Within vdW-DF2, the (100) surface of Fe8Pt (I4/mmm) (8.6 Å thick film) is found to have a magnetic moment per atom of 2.22 Bohr magnetons per atom.
PuTe2 (P4/nmm) was studied in DFT-LDA, where its magnetic moment per atom equals 1.70 Bohr magnetons per atom.
Within DFT (PBEsol), the (111) surface of CoPt3 (Pm-3m) (8.8 Å film) is found to have a magnetic moment per atom of 0.70 Bohr magnetons per atom.
Measurements on Fe5Co4Ni (alloy, Im-3m) find a saturation moment per atom of 2.126 μB (300 K, VSM saturation at room temperature). Within r2SCAN+rVV10, Fe5Co4Ni (P4/m) is found to have a magnetic moment per atom of 2.33 Bohr magnetons per atom.
The (110) surface of Ga2V2O7 (C2/m) (4.9 Å thick film) was studied in r2SCAN+rVV10, where its magnetic moment per atom equals 0.18 Bohr magnetons per atom.
Within DFT (PBEsol), Mn2Pd6Ag (C2/m) (remark: not the ground state) is found to have a magnetic moment per atom of 1.04 Bohr magnetons per atom.
When UIrSi3 (I4mm) is measured, the saturation moment per atom is 0.132 μB (single crystal, in a saturating field, along c, 2 K, magnetisation). Within MS-PBEl, UIrSi3 (I4mm) is found to have a magnetic moment per atom of 0.47 Bohr magnetons per atom.
Within DFT (PBEsol), the (11-20) surface of karelianite (V2O3) (4.8 Å thick film) is found to have a magnetic moment per atom of 0.44 Bohr magnetons per atom.
When CrSiTe3 (R-3) is measured, the saturation moment per atom is 0.572 μB (single crystal, 2 K, SQUID magnetometry). CrSiTe3 (R-3) was studied in HSE06 hybrid DFT, where its magnetic moment per atom equals 0.60 Bohr magnetons per atom.
A (0001) slab of Ti6Bi2N (about 14 Å thick, orientation given in the ordered crystal's axes, with antimony in place of the outermost bismuth) was studied in r2SCAN meta-GGA, where its magnetic moment per atom equals 0.33 Bohr magnetons per atom.
Mn3Sn (P63/mmc) was studied in r2SCAN meta-GGA, where its magnetic moment per atom equals 2.82 Bohr magnetons per atom.
Within r2SCAN+D3(BJ)+SOC, HfZrVSe6 (R3) (remark: doubtful: the cells may be in different spin or electronic states, so their differences needn't come from the stated change) is found to have a magnetic moment per atom of 0.13 Bohr magnetons per atom.
Within r2SCAN+SOC, MnPd4 (I4/m) (remark: not the ground state) is found to have a magnetic moment per atom of 1.07 Bohr magnetons per atom.
Within HSE06 hybrid DFT, the (100) surface of HfZrCoSi2 (I-4m2) (5.7 Å thick film) is found to have a magnetic moment per atom of 0.18 Bohr magnetons per atom.
The (100) surface of MnNiCu2 (I-4m2) (7.2 Å thick film) was studied in MS-B86bl, where its magnetic moment per atom equals 1.16 Bohr magnetons per atom.
An isolated sheet of Ta2NiS4 (P-3m1) (layer count 2) was studied in DFT-LDA, where its magnetic moment per atom equals 0.00 Bohr magnetons per atom.